Calculations on alpha-silver(II) fluoride (uniaxial [100] strain of -3%, laterally clamped) with LAK yield a density of states within about 0.4 eV of the Fermi energy of 0.537 states/eV per atom.
With PBE+U, we obtain for monoclinic Cr2 Hf4 K2 O13 (C2/m, #12) a volume per atom of 14.3 Å^3/atom.
Calculations on tetragonal Au1 Te2 Tl1 (I-4m2, #119) with r2SCAN yield a volume per atom of 30.6 Å^3/atom.
As measured, Si3N4 (P63/m) has a volume of 10.40 Å³/atom (295 K, diffraction). With LDA, we obtain for beta-Si3N4 (P63/m) (started as P63) a volume per atom of 10.4 Å^3/atom.
Calculations on PbSi4C3Ge2 (R3m) (at 8 GPa) with PBE+SOC yield a density of states within about 0.2 eV of the Fermi energy of 0.122 states/eV per atom.
With r2SCAN+rVV10, we obtain for Cr4NbN5 (Immm) a total magnetic moment per atom of 1.06 Bohr magnetons per atom.
Calculations on In3GaTe4 (I422) (+2.25% biaxial strain in the (001) plane, other dimensions held) with vdW-DF yield an energy difference ΔE with respect to the unstrained lattice of 4.655 meV/atom and an average of the two in-plane principal stresses (tension taken as positive) of 0.798 GPa.
Calculations on orthorhombic ordered Sn<sub>0.5</sub>Ge<sub>0.25</sub>Si<sub>0.25</sub>O<sub>2</sub> (Cmmm, #65) with SevenNet-l3i5+D3(BJ) (machine-learned potential) yield a volume per atom of 10.5 Å^3/atom.
With rVV10, we obtain for graphite (carbon) (P6<sub>3</sub>/mmc, #194) (biaxially strained by +1% in the (0001) plane) (remark: doubtful) a lowest ω<sub>opt</sub>(Γ) (< 0 if imaginary) of 34.77 cm^-1.
With r2SCAN, we obtain for an ultrathin sheet of As1 Br1 W1 a vacuum work function of 4.49 eV.
With PBEsol, we obtain for orthorhombic As1 Ga2 Rh5 (Pbam, #55) a volume per atom of 13.7 Å^3/atom.
Calculations on SnSiC2 (P63mc) (-1% uniaxial strain along [0001]) with PBE yield a volume per atom of 13.3 Å^3/atom.
Calculations on tetragonal N2 Sc1 Y1 (P4/mmm, #123) with revPBE (remark: doubtful: it includes the strain energy of another functional's geometry) yield an E<sub>form</sub> of -1.56 eV/atom.
Calculations on tetragonal Ba3 Ge1 O5 (I4/mcm, #140) with r2SCAN yield a theoretical E<sub>g</sub>^dir of 3.645 eV.
With optB88-vdW, we obtain for hexagonal Ca1 Ga2 (P6<sub>3</sub>/mmc, #194) (biaxially strained by +2% in the (0001) plane) (remark: doubtful: the pseudopotential, basis or grid may have caused an error; without LO-TO splitting) a highest Γ-point phonon frequency of 233 cm^-1.
Calculations on trigonal Pb1 Si2 (P3m1, #156) with PBE yield a theoretical energy gap of 0.00 eV.
Calculations on Sr2ZrNbO6 (P4/mmm) with SevenNet-0 (machine-learned potential) yield an E<sub>form</sub> of -2.98 eV/atom.
With PET-OMat-S (machine-learned potential), we obtain for δ-TaNi<sub>3</sub> (-2.4% [001] uniaxial strain) an energy difference ΔE with respect to the unstrained lattice of 5.875 meV/atom and a longitudinal stress in uniaxial tension (+) or compression (−) of -6.421 GPa.
In experiments on GaP (F-43m), the smallest direct gap is 2.78 eV (zincblende, 300 K). With HSE06, we obtain for zinc-blende GaP (F-43m) a theoretical E<sub>g</sub>^dir of 2.894 eV.
With PBEsol, we obtain for rhombohedral B2 O7 Sr1 Ti2 (R32, #155) (+3% [11-20] uniaxial strain) a total magnetic moment per atom of 0.17 Bohr magnetons per atom.
When unstrained SiO2 (P42/mnm) is measured, the optical gap is 8.75 eV (single crystal, 290 K, optical absorption threshold). Calculations on stishovite (SiO2) (P42/mnm) (+2.25% shear strain between [110] and [001]) with HSE06@PBE yield a theoretical E<sub>g</sub>^dir of 7.508 eV.
Calculations on Cu3Au-type VIr<sub>3</sub> with LDA yield a density of states within about 0.2 eV of the Fermi energy of 0.565 states/eV per atom and an average band velocity magnitude at E<sub>F</sub> of 4.743 10⁵ m/s.
Calculations on hexagonal Al1 C1 Nb1 Ti1 (P-6m2, #187) with PBE yield a density of states within about 0.2 eV of the Fermi energy of 0.341 states/eV per atom.
With PBE+D3(BJ), we obtain for orthorhombic Mo3 S6 Se2 Ta1 (Imm2, #44) (+1% [100] uniaxial strain) (remark: doubtful) a density of states within about 0.4 eV of the Fermi energy of 0.238 states/eV per atom.
Calculations on rhombohedral Au1 Cu3 O1 S1 (R3m, #160) with PBE (remark: doubtful) yield a CBM effective mass of 0.70 m_e.
With PBEsol, we obtain for hexagonal nickel (Ni) (P6<sub>3</sub>/mmc, #194) a lowest ω<sub>opt</sub>(Γ) (< 0 if imaginary) of 104.7 cm^-1.
With PBE, we obtain for monoclinic Co3 Ge2 Pd1 Si2 (Pm, #6) a volume per atom of 13.3 Å^3/atom.
Calculations on Eu2WB2 (P42/mnm) with PBE+U yield an E<sub>form</sub> of 0.26 eV/atom.
Calculations on rhombohedral Co1 Ge4 Ni1 (R-3m, #166) (+0.5% [0001] uniaxial strain) with PBEsol yield an average strain perpendicular to the loading direction of -0.172 %.
With GFN1-xTB (tight binding), we obtain for Ga3P2As (P3m1) (on the lattice of In3P2As) a single-crystal elastic constant C44 of 24.56 GPa, a Poisson's ratio (Hill) of 0.146, an isotropic aggregate V<sub>P</sub> of 4.208 km/s, a polycrystalline shear wave velocity of 2.710 km/s and an elastic Debye temperature θ<sub>D</sub> of 295.2 K.
With MACE-MPA-0 (machine-learned potential), we obtain for monoclinic Mg6 O5 S1 (P2/m, #10) a modulus of rigidity (Hill average) of 73.67 GPa and a Hill-averaged Young's modulus of 183.7 GPa.
With GFN1-xTB (tight binding), we obtain for Ti3NbN4 (I4/mmm) (+0.5% biaxial strain in the (110) plane) a volume per atom of 8.6 Å^3/atom.